rhombohedral Ga2 In2 S3 Se1 (R3m) was studied in r2SCAN+D3(BJ)+SOC, where its directionally averaged hole effective mass (harmonic mean) equals 0.414 mₑ. cubic Al1 Cd1 Ir1 Rh1 (F-43m) was studied in HSE, where its average volume per atom equals 14.8 Å³/atom. Sc3Ru2Ni (P4/mmm) was studied in SevenNet-0 (machine-learned potential), where its lowest zone-centre optic mode frequency (negative when imaginary) equals 58.61 1/cm. monoclinic Al1 O6 Sc1 Y2 (C2/m) was studied in GGA-PBEsol, where its lowest zone-centre optic mode frequency (negative when imaginary) equals 34.49 1/cm, its average electronic part of the relative permittivity equals 4.548 and its static refractive index n(0) averaged over directions equals 2.132. rhombohedral Al8 As3 Sb5 (R3) was studied in r²SCAN, where its average volume per atom equals 24.7 Å³/atom. trigonal Hg1 S2 Te1 Zn2 (P3m1) was studied in HSE, where its average volume per atom equals 24.7 Å³/atom. Within OFR2, β-Sn (ε_biax = +0.8% in the (100) plane) is found to have an average volume per atom of 27.1 Å³/atom. When unstrained Sn (I41/amd) is measured, the volume is 27.05 Å³/atom (diffraction). cubic Au1 Cu1 Si1 (F-43m) was studied in GGA-PBEsol, where its room-temperature resistivity equals 7.7 micro-ohm cm. tetragonal Ba1 Rh2 Sb2 (I4/mmm) was studied in GGA-PBEsol, where its lowest zone-centre optic mode frequency (negative when imaginary) equals 81.74 1/cm. tetragonal Mg1 Te2 Zn1 (P-4m2) (ε_biax = +0.5% in the (100) plane) was studied in DD-RSH-CAM, where its calculated Eg^dir equals 2.707 eV. Within DD-RSH-CAM, tetragonal Al1 In1 P2 (P-4m2) (ε_biax = +1.5% in the (110) plane) is found to have a calculated Eg^dir of 2.275 eV. In experiments on Al0.5In0.5P (alloy, F-43m), the smallest direct gap is 2.69 eV (film, 5 K). monoclinic Al1 Bi1 S3 (P21/m) was studied in r2SCAN0, where its calculated Eg^dir equals 2.959 eV.